Calculations on Fe2GaO4 (Imma, orthorhombic) with DFT-r2SCAN yield a maximum atom-resolved spin moment of 3.870 μ_B.
With SevenNet-l3i5 (machine-learned potential), we obtain for Sr2SnNbO6 (P4/mmm, tetragonal) a lowest ω_opt(Γ) (< 0 if imaginary) of -150.0 cm-1.
Calculations on Zr4W3N7 (C2/m, monoclinic) with DFT-PBEsol yield a mean atomic volume of 11.1 Å3/atom.
Calculations on Ti2Si3C5 (R3m) (on the lattice of Nb2Si3C5) with DFT-PBEsol yield an average nearest-neighbour interatomic distance of 1.949 Å and an average distance from the Ti site to its 4 nearest neighbors of 2.026 Å.
Calculations on L10 NiFe (P4/mmm, tetragonal) (-0.5% biaxial strain in the (001) plane) with DFT-PBE yield a lowest ω_opt(Γ) (< 0 if imaginary) of 200.8 cm-1.
With DFT-PBE, we obtain for Ta4Co7Cu (C2/m) (+1% biaxial strain in the (100) plane) a DOS near E_F (about ±0.4 eV) of 1.352 states/eV per atom.
Calculations on a two-dimensional crystal of Sb2S3 (on the lattice of Sb2Se3) with HSE06@PBE yield an ionization energy of 5.72 eV.
With rev-vdW-DF2, we obtain for 1T-HfSe2 (P-3m1) a lowest ω_opt(Γ) (< 0 if imaginary) of 94.73 cm-1.
Calculations on Ga2AsBi (P-4m2, tetragonal) (at 1.5 GPa) with SCAN yield a mean atomic volume of 21.9 Å3/atom.
Calculations on Tl2NiGaF7 (Imma, orthorhombic) with PBE+U yield an a-axis lattice constant of 7.734 Å, a lattice parameter b of 10.72 Å and a cell parameter along the c axis of 8.340 Å.
Calculations on tetragonal SrHfO3 with DFT-PBE (remark: doubtful: it includes the strain energy of another functional's geometry) yield an energy relative to the Cmcm phase of 1.58 meV atom⁻¹.
Calculations on Cs2HgCl4 (P21, monoclinic) with PBEsol+D3(BJ) (remark: doubtful: it relaxed to a cell whose proportions differ from the given one's by over 8%) yield a computed direct band gap of 2.834 eV.
Calculations on In8SeSTe6 (Cmm2, orthorhombic) (+3% uniaxial strain along [010]) with PET-OMat-S (machine-learned potential) yield a mean atomic volume of 33.1 Å3/atom.
With DFT-PBE, we obtain for WC-type CrC (-3% biaxial strain in the (0001) plane) a DOS near E_F (about ±0.2 eV) of 0.291 states/eV per atom, an average Fermi velocity of 3.907 10⁵ m/s, a total energy per atom referenced to zero strain of 33.28 meV atom⁻¹ and a mean in-plane normal stress in the tension-positive convention of -22.36 GPa.
Calculations on RuNiSi4 (P4/mmm, tetragonal) (-1.5% biaxial strain in the (110) plane) with DFT-PBE yield a mean atomic volume of 14.2 Å3/atom.
With DFT-r2SCAN, we obtain for zinc-blende CdS (F-43m, cubic) a computed direct band gap of 1.527 eV. Measurements on it find a band gap of 2.4 eV (sphalerite).
Calculations on Ba2HfO4 (I4/mmm) with CHGNet 0.3.0 (machine-learned potential) yield a mean atomic volume of 17.2 Å3/atom.
Calculations on Sn3ZnO4 (Pmm2) (Pmm2 order with 45% unlike pairs) with LDA+U (remark: doubtful: it includes the strain energy of another functional's geometry) yield a ΔE relative to the Pmm2 ordered structure (35% unlike pairs) of 0.013 meV atom⁻¹.
Calculations on Li2SrSnS4 (I-42m) (+2.4% uniaxial strain along [100], other dimensions held) with DFT-PBE yield a computed direct band gap of 2.470 eV. Experiment gives unstrained Li2SrSnS4 (I-42m) a band gap of 3.1 eV (powder, optical absorption edge).
Calculations on Al3P2As (P3m1, trigonal) with PBEsol+D3 yield a bulk elastic modulus of 84 GPa.
Calculations on Zr2GaBiTe2 (P-4m2) with DFT-PBEsol yield a mean atomic volume of 23.1 Å3/atom.
With DFT-PBE, we obtain for Ba3Mn4Si16 (I4/mmm, tetragonal) a magnetization M of 0.27 μB per atom.
Calculations on Ta2NbMoCo8 (P3m1, trigonal) with PET-OMat-S (machine-learned potential) yield a Hill-averaged shear modulus G_H of 99.18 GPa, a modulus of elasticity (Hill average) of 256.4 GPa, a second-order elastic constant C11 of 368.7 GPa, a second-order elastic constant C12 of 136.5 GPa, a second-order elastic constant C13 of 126.9 GPa and a second-order elastic constant C33 of 339.1 GPa.
With DFT-PBE, we obtain for HfNbIr2O8 (C2/m, monoclinic) a shortest center-to-vertex distance in the O coordination polyhedron of 2.000 Å and a maximum distance from O to its first-shell neighbors of 2.108 Å.